{"compound": "intermetallic Mg3Bi", "space_group": "Pm-3m", "method": "DFT (LDA)", "remark": "doubtful", "average Fermi velocity [10⁵ m/s]": 10.28, "G_H [GPa]": 16.10, "E_Hill [GPa]": 43.43, "elastic stiffness constant C44 [GPa]": 19.55, "Voigt-Reuss-Hill Poisson ratio ν_VRH": 0.348, "longitudinal wave speed c_L in a polycrystal [km/s]": 3.699}
{"compound": "nickeline (nickel monoarsenide)", "method": "MS2", "remark": "doubtful", "average Fermi velocity [10⁵ m/s]": 6.206}
{"compound": "rock-salt copper monoiodide", "method": "LDA (VWN)", "average Fermi velocity [10⁵ m/s]": 4.038}
{"compound": "InGaP2", "space_group": "P4/mmm", "method": "LAK", "remark": "doubtful", "average Fermi velocity [10⁵ m/s]": 9.947}
{"compound": "intermetallic NiCu", "space_group": "Pm-3m", "method": "DFT (PBE)", "average Fermi velocity [10⁵ m/s]": 2.121, "largest on-site spin moment [μ_B]": 0.176, "E − E(P4/mmm) [meV/atom]": 36.47}
{"compound": "tantalum germanide TaGe", "space_group": "Fm-3m", "method": "DFT (PBE)", "remark": "doubtful", "average Fermi velocity [10⁵ m/s]": 6.109}
{"compound": "zirconium molybdenum nitride ZrMoN2", "space_group": "P-3m1", "system": "biaxial ε_∥ = +3%, (11-20) plane", "method": "DFT (LDA)", "remark": "doubtful", "average Fermi velocity [10⁵ m/s]": 3.182}
{"compound": "intermetallic Cu3Sn", "space_group": "P-6m2", "method": "PBEsol+D3", "remark": "doubtful", "average Fermi velocity [10⁵ m/s]": 7.489}
{"compound": "hexagonal close-packed elemental rhodium", "method": "revPBE", "remark": "doubtful", "average Fermi velocity [10⁵ m/s]": 3.659}
{"compound": "Ga2CuSn", "space_group": "Pmm2", "method": "DFT (PBEsol)", "remark": "doubtful", "average Fermi velocity [10⁵ m/s]": 8.985}
{"compound": "SiPb", "space_group": "P63/mmc", "method": "LDA (VWN)", "remark": "doubtful", "average Fermi velocity [10⁵ m/s]": 8.604}
{"compound": "ordered Hf0.5Ti0.5N", "space_group": "P-6m2", "method": "DFT (LDA)", "remark": "doubtful", "average Fermi velocity [10⁵ m/s]": 4.244}
{"compound": "niobium vanadium nitride NbVN2", "space_group": "P-6m2", "method": "DFT (PBE)", "average Fermi velocity [10⁵ m/s]": 2.406}
{"compound": "ordered TiGe0.5Si0.5", "space_group": "P4/mmm", "system": "8 GPa", "method": "revTPSS", "remark": "doubtful", "average Fermi velocity [10⁵ m/s]": 4.000}
{"compound": "intermetallic Ga3Li", "space_group": "Pm-3m", "system": "-2.4% (111) biaxial strain, out-of-plane dimension fixed", "method": "DFT (LDA)", "remark": "doubtful", "average Fermi velocity [10⁵ m/s]": 12.92}
{"compound": "L12 TiPt3", "space_group": "Pm-3m", "system": "+0.5% biaxial strain in the (110) plane", "method": "DFT (PBEsol)", "average Fermi velocity [10⁵ m/s]": 2.743, "strain energy [meV/atom]": 1.059, "mean in-plane stress (negative in compression) [GPa]": 2.435}
{"compound": "SbAlPAs", "space_group": "Pmm2", "method": "DFT (PBEsol)", "remark": "doubtful", "average Fermi velocity [10⁵ m/s]": 8.181}
{"compound": "rock-salt CrN", "space_group": "Fm-3m", "system": "-3% uniaxial strain along [111]", "experimental value": "unstrained CrN (Fm-3m): ordered moment 2.4 μB (for Cr, in the orthorhombic phase below the Néel point, by neutron diffraction)", "method": "AM05", "remark": "not the ground state", "average Fermi velocity [10⁵ m/s]": 2.371, "spin polarization P close to the Fermi level [%]": 63.11, "largest on-site spin moment [μ_B]": 1.970}
{"compound": "NiAs-type aluminium arsenide", "space_group": "P63/mmc", "system": "4 GPa", "method": "SCAN", "remark": "doubtful", "average Fermi velocity [10⁵ m/s]": 6.975}
{"compound": "intermetallic CuIn3", "space_group": "P4/mmm", "system": "cell parameters taken from AgIn3", "method": "DFT (PBE)", "average Fermi velocity [10⁵ m/s]": 9.042, "direction-averaged Drude plasma frequency [eV]": 7.789, "bare in-plane plasma frequency ω_p,ab [eV]": 8.080, "bare c-axis plasma frequency ω_p,c [eV]": 7.171, "directionally averaged resistivity–mean free path product [10⁻¹⁶ Ω m²]": 9.519, "basal-plane resistivity scaling figure of merit (ρ_0λ) [10⁻¹⁶ Ω m²]": 9.106}
{"compound": "V2CSi", "space_group": "R-3m", "system": "biaxial ε_∥ = +1.5%, (0001) plane", "method": "DFT (PBEsol)", "average Fermi velocity [10⁵ m/s]": 2.944, "strain energy [meV/atom]": 4.570, "mean in-plane stress (negative in compression) [GPa]": 4.255}
{"compound": "intermetallic TiTaRu2", "space_group": "Fm-3m", "system": "6 GPa", "method": "revPBE", "average Fermi velocity [10⁵ m/s]": 3.457}
{"compound": "ZnSiP2", "space_group": "P4/mmm", "method": "DFT (LDA)", "remark": "doubtful", "average Fermi velocity [10⁵ m/s]": 9.936}
{"compound": "CdPbSb2", "space_group": "P-4m2", "system": "at 2 GPa", "method": "DFT (PBE)", "average Fermi velocity [10⁵ m/s]": 4.603}